Calculated properties

Hf2PdIr in Fm-3m
functional: PET-OMat-S (machine-learned potential)
mean atomic volume: 17.9 Å^3/atom

rhombohedral W2CSe2 in R-3m, rhombohedral
functional: LDA
electronic density of states near the Fermi level (within about 0.2 eV): 0.390 states/eV per atom

cubic V6Sn2O in Fm-3m, cubic
functional: PET-OMat-S (machine-learned potential)
mean atomic volume: 16.8 Å^3/atom

brownmillerite barium indate, +2% equibiaxial strain in (001)
functional: MS-B86bl
mean atomic volume: 17.9 Å^3/atom
experiment: unstrained Ba2In2O5 (Ima2): volume 16.97 Å³/atom (diffraction)

tetragonal ordered Mg0.2Zn0.8O in I4/m, tetragonal
functional: PBEsol
average electron effective mass: 0.22 m0

rhombohedral Mg2Zn3STe4 in R3m, rhombohedral
functional: PBEsol
remark: doubtful
orientationally averaged electronic relative permittivity ε_r,∞: 7.328
directionally averaged long-wavelength refractive index: 2.707

orthorhombic TaTiSi2 in Amm2, orthorhombic
functional: SG4
electronic density of states near the Fermi level (within about 0.2 eV): 0.553 states/eV per atom
mean carrier speed at the Fermi energy: 4.115 10⁵ m/s
Drude ħω_p (rms average over x, y and z): 4.502 eV
directionally averaged resistivity–mean free path product: 11.73 10⁻¹⁶ Ω m²

tetragonal NaMgTlF4 in I4mm, tetragonal
functional: PBEsol
orientationally averaged electronic relative permittivity ε_r,∞: 2.708
directionally averaged long-wavelength refractive index: 1.646
linear birefringence (e-ray index minus o-ray index): -0.074

tetragonal Sr4MgAg in P4/mmm, tetragonal
functional: LDA
electronic density of states near the Fermi level (within about 0.2 eV): 0.898 states/eV per atom

rhombohedral Cu3Pd in R-3m, rhombohedral
functional: HSE06
computed band-gap energy: 0.00 eV
experiment: Cu3Pd (Fm-3m): band gap 0 eV (a metal, no gap)

rhombohedral KLaTl2I6 in R3, rhombohedral
functional: r2SCAN
mean atomic volume: 49.4 Å^3/atom

rhombohedral Ru2CoAl4 in R-3m, rhombohedral, +2% strain applied along the [11-20] axis
functional: r²SCAN+SOC
electronic density of states near the Fermi level (within about 0.2 eV): 0.493 states/eV per atom

hexagonal LuTaAs2 in P6_3/mmc, hexagonal
functional: r²SCAN+rVV10
mean atomic volume: 19.6 Å^3/atom

orthorhombic SrYAgTe3 in Cmcm, orthorhombic, lattice parameters set to BaYAgTe3 values
functional: PBEsol
remark: doubtful
static k value: 20.7

orthorhombic RbO2Cl in Cmcm, orthorhombic, +1% equibiaxial strain in (001)
functional: N12-SX
computed band-gap energy: 4.40 eV

monoclinic Bi2AsSe2 in C2/m, monoclinic
functional: HSE06
computed band-gap energy: 0.45 eV

orthorhombic cobalt aluminide (CoAl) in Pmmn, orthorhombic
functional: HSE06
remark: doubtful: it relaxed to a cell whose proportions differ from the given one's by over 8%
computed band-gap energy: 0.00 eV
experiment: CoAl (Pm-3m): band gap 0 eV (metallic, no gap)

trigonal TaPt2S2Se4 in P3m1, trigonal
functional: rVV10
elastic stiffness c33: 36.05 GPa
elastic stiffness c44: 15.52 GPa
ν_H: 0.267

rhombohedral PdNiF6 in R-3, rhombohedral
functional: r2SCAN
lowest optical phonon frequency at Γ (imaginary shown as negative): 161.3 cm-1

orthorhombic magnesium orthogermanate (Mg2GeO4) in Imma, orthorhombic, pressure: 8 GPa
functional: r2SCAN
lowest optical phonon frequency at Γ (imaginary shown as negative): 164.4 cm-1
orientationally averaged electronic relative permittivity ε_r,∞: 3.137
directionally averaged long-wavelength refractive index: 1.771
experiment: Mg2GeO4 (Fd-3m) at ambient pressure: refractive index 1.769 (powder, at 589 nm, grain immersion in white light)

SrScAl2 in Amm2
functional: LDA
computed band-gap energy: 0.00 eV

triclinic RbLi2BiBr3Cl3 in P1, triclinic
functional: r2SCAN
ρ_calc: 3.361 g/cc
mean distance to the closest neighbouring atom: 2.686 Å
a: 6.807 Å
lattice parameter b: 6.808 Å
c: 8.932 Å
mean nearest-neighbour (NN) distance of chlorine for a coordination number of 3: 2.630 Å

monoclinic In3AlNP3 in Cm, monoclinic
functional: MACE-MPA-0 (machine-learned potential)
remark: without LO-TO splitting
highest Γ-point phonon frequency: 487 cm-1

WMoSi2 in P-6m2
functional: RPA@r²SCAN
formation energy from the elements: -0.13 eV atom⁻¹

2H-YCuO2 in P6_3/mmc, hexagonal, sheared by +2.4% between the [11-20] and [1-100] axes
functional: PBEsol
lowest optical phonon frequency at Γ (imaginary shown as negative): 37.41 cm-1
orientationally averaged electronic relative permittivity ε_r,∞: 5.068
directionally averaged long-wavelength refractive index: 2.251

orthorhombic Cd4HgS4Te in Imm2, orthorhombic, +2% equibiaxial strain in (001)
functional: HSE06
a: 4.361 Å
lattice parameter b: 4.361 Å
c: 29.05 Å
ρ_calc: 5.447 g/cc
mean distance to the closest neighbouring atom: 2.599 Å
minimum first-shell coordination distance d_min of S: 2.571 Å

chalcopyrite MgSnP2, +3.6% strain applied along the [110] axis
functional: PBEsol
strain energy per atom: 6.265 meV/atom
uniaxial stress (tension positive): 2.220 GPa

tetragonal CoNiAl2 in P4/mmm, tetragonal
functional: PBEsol
remark: without LO-TO splitting
highest Γ-point phonon frequency: 385 cm-1

orthorhombic ordered In0.75Ga0.25P in Amm2, orthorhombic
functional: r2SCAN
formation energy from the elements: -0.39 eV atom⁻¹

tetragonal KNa4CuO2Se in P4/mmm, tetragonal, +1.5% strain applied along the [001] axis
functional: N12
remark: without LO-TO splitting
highest Γ-point phonon frequency: 627 cm-1

cubic SrAlF6 in Fm-3m, cubic, +3.6% (001) biaxial strain, out-of-plane dimension fixed
functional: HSE06
computed band-gap energy: 0.00 eV

orthorhombic CdZn3Se3Te in Pmm2, orthorhombic, +2.4% strain applied along the [010] axis
functional: HISS+SOC
computed lowest direct band-gap energy E_dir: 1.946 eV
strain energy per atom: 3.171 meV/atom
uniaxial stress (tension positive): 1.648 GPa